DFT-LDA run on TaNi2Ge3 (tantalum nickel germanide) in No. 123 finished: electronic density of states near the Fermi level (within about 0.4 eV) = 0.623 states/eV per atom
HSE06 hybrid DFT run on ordered Ga0.25Al0.75N in No. 4, Ge_Ga, site fraction 1/4 (remark: doubtful: it includes the strain energy of another functional's geometry) finished: ΔE_sub = 3.5 eV
DFT-LDA run on CaSb (calcium antimonide) in No. 194, (10-10)-oriented surface, t_film = 4.1 Å finished: theoretical Eg = 0.0 eV
r2SCAN-L run on intermetallic Co4Zn in No. 87 finished: net spin moment = 1.3 μB/atom
r2SCAN+rVV10 run on NaLiMn2Cl6 (sodium lithium manganese chloride) in No. 146 finished: theoretical Eg = 3.4 eV
r2SCAN meta-GGA run on Sr2Ni4SnSb3 in P-4m2 finished: lattice parameter a = 4.462 Å, length of lattice vector c = 10.32 Å
EV93 run on intermetallic Co3Ni2Cu2 in No. 160 finished: electronic density of states near the Fermi level (within about 0.4 eV) = 0.938 states/eV per atom, spin polarisation of the electronic states near the Fermi level = -66.57 %, maximum local spin moment = 1.725 μB
r2SCAN+rVV10 run on NbAlC (niobium aluminum carbide) in No. 129, (110)-oriented surface, t_film = 4.4 Å (remark: doubtful) finished: electronic density of states near the Fermi level (within about 0.2 eV) = 0.484 states/eV per atom
r2SCAN meta-GGA run on KBO2 in R-3c, neutral B vacancy, 48-atom cell, from the pure elements finished: E_f = 9.0 eV
TASK run on NbSiSb(100) in No. 129, t_film = 9.1 Å finished: theoretical Eg = 0.0 eV
SevenNet-l3i5 (machine-learned potential) run on Sc2ZrN3 (scandium zirconium nitride) in No. 71 finished: formation energy from the elements = -1.9 eV/atom
r2SCAN meta-GGA run on Ca2CdAsSb in No. 36 finished: theoretical widest gap in the density of states around EF = 1.115 eV, theoretical gap between the highest occupied and lowest unoccupied levels = 1.115 eV
r2SCAN+rVV10 run on IrB in P63/mmc, Al substituting for B, 1 in 16 finished: electronic density of states near the Fermi level (within about 0.4 eV) = 0.152 states/eV per atom
DFT-LDA run on chalcopyrite silver gallium sulfide in No. 122, Ge_Ag, site fraction 1/8 (remark: doubtful: it includes the strain energy of another functional's geometry) finished: ΔE_sub = 1.9 eV
DFT (PBEsol) run on Co3NiP4 (cobalt nickel phosphide) in No. 6, neutral V_P (next to 4 Co and 2 Ni), calculated in a cell of 32 atoms finished: electronic density of states near the Fermi level (within about 0.4 eV) = 0.475 states/eV per atom
MS1 run on delta-tungsten mononitride in No. 187, Ru_W, site fraction 1/18 (remark: doubtful: it includes the strain energy of another functional's geometry) finished: ΔE_sub = -0.2 eV
r2SCAN+D3(BJ)-ATM run on MgCd2Zn2Se5 (magnesium cadmium zinc selenide) in No. 160 finished: V/N = 25 Å³ per atom
HSE06 hybrid DFT run on intermetallic NbMo4(100) in No. 87, t_film = 10.6 Å finished: electronic density of states near the Fermi level (within about 0.2 eV) = 0.702 states/eV per atom
vdW-DF-C09 run on Ca2RuIr3Si4 in P-4m2, La substituting for Ca, 1 in 8 (remark: doubtful: it includes the strain energy of another functional's geometry) finished: ΔE_sub = -0.6 eV
r2SCAN meta-GGA run on intermetallic Ta3VW4(110) in No. 123, t_film = 11.2 Å (remark: doubtful) finished: electronic density of states near the Fermi level (within about 0.2 eV) = 0.838 states/eV per atom
MS-PBEl run on Li2TlAsSe4 in I-42m finished: conduction-band effective mass = 0.98 m0
DFT-LDA run on Y2Ni4GeSb3 in No. 21, Mn_Ni (site 2 of 3), site fraction 1/12 finished: electronic density of states near the Fermi level (within about 0.4 eV) = 0.518 states/eV per atom, spin polarisation of the electronic states near the Fermi level = -7.23 %, total magnetic moment per cell = 2.668 μB, maximum local spin moment = 2.475 μB
r2SCAN+D3(BJ) run on WNbS4 (tungsten niobium sulfide) in No. 187, neutral V_W, 24-atom supercell, referenced to the pure elements finished: E_f = 6.4 eV
r2SCAN meta-GGA run on fluorite-type PtSn2 in No. 225, substitutional vanadium impurity at the Pt site, site fraction 1/8 finished: lattice parameter a = 6.477 Å, ⟨d⟩ from the doped site to its 8 NNs = 2.785 Å, relative change in volume per atom = -0.182 %
HSE06 hybrid DFT run on Ga3Al5N7As in No. 8, neutral V_N (site 6 of 7), calculated in a cell of 32 atoms finished: electronic density of states near the Fermi level (within about 0.4 eV) = 0.070 states/eV per atom
r2SCAN meta-GGA run on vanadium in No. 227 finished: V/N = 14 Å³ per atom [observed: V (Im-3m): volume 13.82 Å³/atom (diffraction)]
HSE06 hybrid DFT run on MgY2S3 (magnesium yttrium sulfide), (100)-oriented film, ~8 Å thick ({110} of the parent cubic lattice), outermost Y replaced by La finished: workfunction = 2.2 eV
r2SCAN+D3(BJ) run on IrSnS4 (iridium tin sulfide) in No. 12, free-standing 2D crystal, number of layers: 4 finished: mean nearest-neighbor separation = 2.390 Å, thickness between the outermost atoms = 18.97 Å, average interlayer spacing = 5.407 Å
DFT (PBEsol) run on Ga2AlAsSe3 in No. 8 finished: polycrystalline transverse sound velocity = 2.313 km s⁻¹, elastic-constant Debye temperature TD = 264.7 K
r2SCAN meta-GGA run on Ni5Zn2As (nickel zinc arsenide) in No. 139, (100)-oriented surface, t_film = 9.0 Å finished: γ_surf = 1.8 J m-2
r2SCAN meta-GGA run on intermetallic ThPt2(001) in No. 139, t_film = 21.5 Å finished: electronic density of states near the Fermi level (within about 0.2 eV) = 0.307 states/eV per atom
rVV10 run on Hf2ZrNbS8 (hafnium zirconium niobium sulfide) in No. 156, N_S (site 1 of 8), site fraction 1/24 finished: electronic density of states near the Fermi level (within about 0.4 eV) = 0.321 states/eV per atom